Simulation summary

At the DD-RSH-CAM level, Cl3 H4 N1 Pb1 (R3, #146) (strained +1.12% in shear between [1-100] and [0001]) shows a computed lowest direct band-gap energy E_dir of 4.779 eV. According to GGA-PBEsol, Ca3 In1 O1 (Pm-3m, #221) (pressure: 6 GPa) has a computed electronic band gap of 0.0 eV. At the rVV10 level, Hf1 S6 Ti1 Zr1 (Cm, #8) (under uniaxial strain of +2.4% in the [010] direction) (remark: without LO-TO splitting) shows a maximum zone-center phonon frequency (no LO-TO splitting) of 331 cm⁻¹. At the PBEsol+SOC level, Mg3 Mn2 Y4 Zn3 (I4/mmm, #139) shows a computed electronic band gap of 0.0 eV. According to HSE, TaHfWMo (P4mm) has a volume of 17 Å³/atom. At the MACE-MPA-0 (machine-learned potential) level, As1 Au1 K1 Rb1 (Amm2, #38) (remark: without LO-TO splitting) shows a maximum zone-center phonon frequency (no LO-TO splitting) of 201 cm⁻¹. At the r²SCAN level, Mg1 Pb1 S1 Se1 (P-4m2, #115) (at the lattice parameters of CdMgSSe) shows a nearest-neighbor distance averaged over all atoms of 2.467 Å and an average Pb-site bond length (4 nearest neighbors) of 2.748 Å. Experiment gives unstrained ZnO (hexagonal) a band gap of 3.44 eV (direct, at low temperature). At the GLLB-SC level, rock-salt zinc(II) oxide (Fm-3m, #225) (strained +5.4% in shear between [110] and [001]) shows a computed electronic band gap of 2.2 eV. According to r2SCAN+D3(BJ)-ATM+SOC, Pt2ZnGa2 (P-3m1) has a computed electronic band gap of 0.0 eV. According to GLLB-SC, B2 N1 P1 (P-4m2, #115) (+2.4% isotropic strain within the (110) plane) has a computed electronic band gap of 1.6 eV. According to HSE, Mn1 Mo3 (Cmmm, #65) (remark: doubtful) has a volume of 15 Å³/atom. At the GGA-PBEsol level, D022 VPd3 (I4/mmm) (+1.5% shear strain between [100] and [001]) shows a computed electronic band gap of 0.0 eV. At the EAM (force field) level, Pd1 Pt5 (Cmmm, #65) shows a volume of 15 Å³/atom. According to HSE, Ag1 Te2 Y1 (P212121, #19) has a minimum optical phonon frequency ω_min at the Γ point (imaginary modes negative) of 29.72 cm⁻¹. According to GGA-PBEsol, Cu1 Ga4 In1 Y1 (P4/mmm, #123) has a formation enthalpy of -0.3 eV atom⁻¹. According to GGA-PBEsol, Ba2 O6 Ti1 Zr1 (Fm-3m, #225) (under uniaxial strain of +0.75% in the [111] direction) has a volume of 14 Å³/atom. As measured, unstrained SnBr2 (Pnma) has a band gap of 3.4 eV (powder, 300 K, diffuse reflectance). According to GW (G₀W₀@r2SCAN), SnBr2 (stannous bromide) (C2/m, #12) (at the lattice parameters of SnCl2) has a computed electronic band gap of 2.2 eV. At the HSE level, Ba5 S2 Se4 Sr1 (C2/m, #12) shows a unit-cell parameter a of 23.89 Å, a b of 4.595 Å, a c lattice constant of 7.963 Å, a theoretical density of 4.653 g/cc, a nearest-neighbor distance averaged over all atoms of 3.215 Å and a conventional unit cell angle β of 109.5 deg. At the r2SCAN+D3(BJ)-ATM level, Ag2 Mg1 S4 Ti1 (I-4, #82) shows a computed electronic band gap of 1.6 eV. According to vdW-DF3-opt2, Au1 S1 Te2 (Cm, #8) has a density of states within about 0.2 eV of the Fermi energy of 0.419 states/eV per atom and an average Fermi velocity of 5.782 10⁵ m/s. According to HSEsol+SOC, Ca2 Pd1 Zn3 (R-3m, #166) has a volume of 19 Å³/atom. Experiment gives unstrained BP (F-43m) a band gap of 2.1 eV. According to CAM-B3LYP, wurtzite BP (P63mc) (+0.8% uniaxial strain along [0001]) has a computed electronic band gap of 4.7 eV. At the LDA level, C2 In1 Mo4 Zn1 (P-6m2, #187) shows a volume of 13 Å³/atom. According to SCAN, Ba2 Cd1 Mg1 Se6 Zn2 (C2/m, #12) has a computed lowest direct band-gap energy E_dir of 2.353 eV.